Calculated properties

compound; case; functional; theoretical largest eigenvalue gap in the neighborhood of the Fermi level [eV]; total spin moment ms of the cell [μ_B]; largest local spin magnetic moment μ_spin [μ_B]; lab value
scheelite-type ZrSiO4; substitutional zinc on the silicon site, 1/8 substitution; hybrid DFT (HSE06); 4.855; 2; 0.321; undoped ZrSiO4 (I41/amd): band gap 7.1 eV (estimate from synchrotron-excited luminescence spectra)